| Formula | Space group | System | experimental value | Theory | Remark | Result |
|---|---|---|---|---|---|---|
| D022 VNi₃ | - | (001)-plane biaxial strain: +1.5%, cell clamped out of plane | - | HSE06 | without LO-TO splitting | top zone-centre optical mode 266 1/cm |
| delafossite PtCoO₂ | - | +2.4% equibiaxial strain in (0001) | - | WC | doubtful: the average over energy may be far from the value at the Fermi level itself, and can even change the other way | DOS within ~0.2 eV of E_F 0.148 states/eV per atom |
| gamma-TeO2 | P212121 | +1.5% shear strain between [010] and [001] | unstrained TeO2 (P41212): refractive index 2.325 (mean index); unstrained TeO2 (alpha, tetragonal paratellurite, P41212): electronic permittivity 5.38 (single crystal, along c, 300 K, FT-IR reflectance) | r2SCAN | - | wavenumber of the lowest-lying optical phonon at the Brillouin zone centre (negative if imaginary) 53.79 1/cm; average electronic part of the relative permittivity 4.566; polarization-averaged long-wavelength refractive index 2.137 |
| Y₃PdHg₂ | P3̄m1 | - | - | PET-OMAD-S (machine-learned potential) | - | Voigt–Reuss–Hill shear modulus 26.98 GPa; aggregate Young's modulus Y (VRH) 72.46 GPa; elastic stiffness coefficient c11 114.5 GPa; elastic stiffness coefficient c12 64.22 GPa; elastic stiffness coefficient c13 51.96 GPa; elastic stiffness coefficient c33 125.8 GPa |
| Hf₄ZnSnO₂ | P6̄m2 | - | - | PBEsol | - | compression modulus 144 GPa |
| MnFe₂Ni₃ | P2/m | - | - | r2SCAN | doubtful: it relaxed to a cell whose proportions differ from the given one's by over 8% | cell volume per atom 11.6 A^3/atom |
| SrPbSO6 | P312 | - | - | SevenNet-l3i5+D3(BJ) (machine-learned potential) | - | E_form -1.40 eV/atom |
| Y₃Co₂Zn | P4/mmm | - | - | PBEsol | - | compression modulus 83 GPa |
| Rb₂AuCuSe₂ | C2/m | - | - | LDA | without LO-TO splitting | top zone-centre optical mode 329 1/cm |
| In5NP2As2 | R3m | at 2 GPa | - | HSEsol | - | cell volume per atom 23.3 A^3/atom |
| strontium orthosilicate (Sr₂SiO₄) | Fddd | - | Sr2SiO4 (phase not stated): refractive index 1.727 (at 589 nm, least principal value) | PBEsol | - | wavenumber of the lowest-lying optical phonon at the Brillouin zone centre (negative if imaginary) 67.40 1/cm; average electronic part of the relative permittivity 3.131; isotropic average of the lattice thermal conductivity tensor at 300 K 4.422 W/(m K); average κ_L at 300 K (isotopically pure) 4.443 W/(m K); polarization-averaged long-wavelength refractive index 1.769 |
| C2H3AgClN | P21/m | - | - | HSE06+D3(BJ) | - | calculated VBM–CBM gap 4.50 eV |
| ordered Sn₀.₁₂₅Ge₀.₆₂₅Si₀.₂₅ | Pmm2 | - | - | r2SCAN | - | unit-cell edge length a 4.049 angstrom; lattice parameter b 8.090 angstrom; lattice parameter c 5.727 angstrom; density 4.763 g/cc; average distance from each atom to its closest neighbor 2.426 angstrom |
| rock-salt TiN | Fm-3m | - | - | PBEsol+SOC | - | DOS within ~0.4 eV of E_F 0.405 states/eV per atom |
| YTi₂Rh₃ | P4/mmm | same cell size and shape as YHf₂Rh₃ | - | SCAN | - | calculated VBM–CBM gap 0.00 eV |
| Ca₂MgVO₄ | Cmmm | - | - | PBEsol | not the ground state | Voigt–Reuss–Hill shear modulus 88.91 GPa; aggregate Young's modulus Y (VRH) 219.9 GPa; maximum phonon frequency at Γ (simulation cell) 551.9 1/cm; maximum atom-resolved spin moment 2.373 Bohr magnetons; mixing energy relative to Mg₃VO₄ and Ca₃VO₄ in the Cmmm structure 100.4 meV atom⁻¹; Poisson's ratio (Voigt–Reuss–Hill average) 0.237 |
| Na₂LaBiS₄ | P2/m | - | - | LDA | doubtful: it includes the strain energy of another functional's geometry | E_form -1.38 eV/atom |
| Na₃AuC₄N₄ | R3c | - | - | HSE06 | - | E_form -0.07 eV/atom |
| A15 V₃Au | Pm3̄n | -1.2% equibiaxial strain in (001) | unstrained V3Au (A15, Pm-3n): band gap 0 eV (a metal, no gap) | PBEsol | - | calculated VBM–CBM gap 0.00 eV |
| Hf₂ZrN | Cmmm | uniaxial strain ε = +2.4% along [010] | - | r2SCAN | - | DOS within ~0.2 eV of E_F 0.439 states/eV per atom; average v_F 4.074 10⁵ m/s; strain energy E_s 6.861 meV atom⁻¹; stress along the uniaxial loading direction (positive for tension) 5.042 GPa |
| BaHfP2 | R-3m | - | - | PBEsol | without LO-TO splitting | top zone-centre optical mode 317 1/cm |
| CaMgPtGe₂ | I4̄m2 | - | - | PBEsol | - | DOS within ~0.2 eV of E_F 0.304 states/eV per atom; Voigt–Reuss–Hill shear modulus 44.92 GPa; aggregate Young's modulus Y (VRH) 114.6 GPa; elastic stiffness coefficient c11 131.0 GPa; elastic stiffness coefficient c12 47.49 GPa; elastic stiffness coefficient c13 61.37 GPa |
| aluminium vanadate (AlVO₄) | F4̄3m | - | - | DD-RSH-CAM | - | calculated direct gap E_g,dir 8.484 eV |
| MgY3N | Pmmm | - | - | optPBE-vdW | - | E_form -0.75 eV/atom |